Computed values

DFT-r2SCAN gives F2 Fe2 O1 Pb2 S2 (I4/mmm) (-1% (001) biaxial strain) a highest spin moment of any atom of 3.397 μB, an energy relative to the unstrained structure of 1.965 meV/atom and an average in-plane normal stress (+ tensile, − compressive) of -1.853 GPa.

GFN1-xTB (tight binding) predicts that B1 N1 (F-43m) (+1.5% [110]/[001] shear strain) (remark: without LO-TO splitting) has a highest-frequency Γ mode without LO–TO splitting of 1024 cm-1. Experimentally, unstrained B1 N1 (zinc blende (cubic), F-43m) has a highest zone-centre phonon of 1056 cm⁻¹ (Raman scattering).

DFT-PBEsol gives Pt1 Rh1 Ru4 (P-6m2) an electronic density of states near the Fermi level (within about 0.2 eV) of 1.050 states/eV per atom, a Hill shear modulus of 152.1 GPa, an E_VRH of 394.5 GPa, an elastic constant C11 of 567.7 GPa, an elastic constant C12 of 209.9 GPa and an elastic constant C13 of 190.3 GPa.

DFT-r2SCAN gives Nb3 W2 (I4/mmm) (remark: without LO-TO splitting) a highest-frequency Γ mode without LO–TO splitting of 247 cm-1.

DFT-r2SCAN gives CrFe4Ni (F-43m) a formation enthalpy of 0.37 eV/atom.

DFT-HSE06 gives Ba1 N1 Nb1 O2 (P4mm) a calculated band gap of 2.74 eV. When Ba1 N1 Nb1 O2 (alloy, Pm-3m) is measured, the band gap is 1.8 eV (optical absorption edge).

DFT-r2SCAN gives Pt5 Sc1 Si1 (P4/mmm) a volume of 15.6 Å3/atom.

N12 predicts that H3 Li3 N2 (Pm) (remark: without LO-TO splitting) has a highest-frequency Γ mode without LO–TO splitting of 3485 cm-1.

r2SCAN+D3(BJ) gives ordered Hf0.5Ti0.5S2 (P-3m1) (+1.2% (0001) biaxial strain) a calculated band gap of 0.56 eV.

r2SCAN+D3(BJ) predicts that Al1 Mg2 N1 O2 (Cmc21) has a volume of 11.3 Å3/atom.

DFT-PBEsol gives Na5 P1 S1 (P4/mmm) (remark: doubtful) a static relative permittivity of 15.9.

DFT-HSE06 predicts that wurtzite BP (+1.5% (10-10) biaxial strain) has a calculated smallest direct gap of 3.553 eV. When BP (F-43m) is measured, the smallest direct gap is 4.25 eV (film, photo- and electroreflectance).

PET-OMAD-S+D3(BJ) (machine-learned potential) predicts that Al2BAs3 (I-4m2) (+1.5% biaxial strain in the (001) plane) has an energy relative to the unstrained structure of 3.467 meV/atom and an average in-plane normal stress (+ tensile, − compressive) of 1.893 GPa.

OFR2 gives Pt3 Ta1 (Pm-3m) a volume of 15.5 Å3/atom. Measurements on Pt3 Ta1 (Pmmn) find a volume of 15.39 Å³/atom (diffraction).

DFT-HSE06 gives ordered LuTe0.5S0.5 (R-3m) a volume of 23.3 Å3/atom.

PBEsol+SOC gives Ag1 Cl6 Cs1 Fr1 Ga1 (F-43m) a formation enthalpy of -1.41 eV/atom.

SevenNet-l3i5 (machine-learned potential) predicts that ordered Sn0.6Si0.4 (Imm2) (uniaxial [010] strain of +1%, laterally clamped) (remark: without LO-TO splitting) has a highest-frequency Γ mode without LO–TO splitting of 400 cm-1.

r2SCAN+rVV10 gives Pd5 Zn1 (Cmmm) a formation enthalpy of -0.25 eV/atom.

r2SCAN+SOC gives Ag1 Cu5 (P4/mmm) an electronic density of states near the Fermi level (within about 0.2 eV) of 0.289 states/eV per atom.

PET-OMat-S (machine-learned potential) predicts that Ba1 Ge2 Pd1 Si1 (I4mm) (remark: without LO-TO splitting) has a highest-frequency Γ mode without LO–TO splitting of 268 cm-1.

DFT-HSE06 gives Pb2 Ru1 (I4/mcm) an elastic constant C33 of 167.4 GPa, an elastic constant C44 of 36.47 GPa, a maximum zone-centre vibrational frequency of the computational cell of 186.9 cm-1, a Voigt-Reuss-Hill Poisson ratio ν_VRH of 0.309, a longitudinal acoustic velocity (polycrystalline average) of 3.520 km/s and a transverse elastic wave velocity in the polycrystal of 1.850 km/s.

MACE-MPA-0 (machine-learned potential) gives C1 O1 Ta2 (P3m1) an elastic constant C44 of 29.71 GPa, a Voigt-Reuss-Hill Poisson ratio ν_VRH of 0.424, a longitudinal acoustic velocity (polycrystalline average) of 4.504 km/s, a transverse elastic wave velocity in the polycrystal of 1.637 km/s and an elastic Debye temperature θ_D of 233.2 K.

PET-OMAD-S (machine-learned potential) predicts that O6 Sc2 Sr1 Ti1 (P-3m1) has an elastic constant C44 of 39.92 GPa, a Voigt-Reuss-Hill Poisson ratio ν_VRH of 0.373, a longitudinal acoustic velocity (polycrystalline average) of 7.038 km/s, a transverse elastic wave velocity in the polycrystal of 3.167 km/s and an elastic Debye temperature θ_D of 454.8 K.

DFT-r2SCAN predicts that As4 Ga2 In3 Sb1 (R3m) (remark: without LO-TO splitting) has a highest-frequency Γ mode without LO–TO splitting of 250 cm-1.